At the Hartree-Fock level, La4Se3SPo2 [Cm] (remark: doubtful: it includes the strain energy of another functional's geometry) shows a mixing energy relative to La2S2Po and La2Se2Po in the P-3m1 structure of 6.459 meV per atom. At the rVV10 level, GaBr2I [C2/m] (under 4 GPa pressure) shows a cell volume per atom of 30.2 A^3/atom. According to DFT-HSE06, BiAlO3 [R3c] (in the unit cell of InAlO3) has a computed minimum direct band gap of 3.886 eV. At the DFT-PBEsol level, Sr3Ca3PbS8 [R-3m] shows a ΔEf of -1.76 eV per atom. At the MACE-MPA-0 (machine-learned potential) level, Zr5Zn [P-62m] shows a lowest optical-branch frequency at the BZ center (negative for an imaginary mode) of 69.42 cm⁻¹. At the DFT-r2SCAN level, ordered Mo0.75W0.25O3 [Cm] (-2.4% biaxial strain parallel to (001)) (remark: without LO-TO splitting) shows a highest Γ-point phonon frequency of 1061 cm⁻¹. According to PET-OMAD-S (machine-learned potential), AgInSe2 [R-3m] (-0.75% uniaxial strain along [1-100]) (remark: without LO-TO splitting) has a highest Γ-point phonon frequency of 159 cm⁻¹. As measured, unstrained AgInSe2 (I-42d) has a highest zone-centre phonon of 219 cm⁻¹ (single crystal, polarised far-infrared reflectivity at room temperature). According to DFT-PBEsol, Sn5ZnS3Se3 [R3] has a cell volume per atom of 29.5 A^3/atom. According to TASK, PdNiGe [P4/nmm] (+1% axial strain in the [110] direction) has a near-Fermi-level density of states (DOS, window half-width ≈ 0.2 eV) of 0.152 states/eV per atom. At the vdW-DF level, ordered Sr0.25Ca0.75S [P4/mmm] shows a computed Eg of 2.64 eV. According to Hartree-Fock, Al4SiGe3P4 [Cm] has a computed minimum direct band gap of 6.633 eV. At the DFT-HSE06 level, CsCl-type CoSi [Pm-3m] (+4.5% shear strain between [001] and [110]) shows a lowest optical-branch frequency at the BZ center (negative for an imaginary mode) of 227.2 cm⁻¹.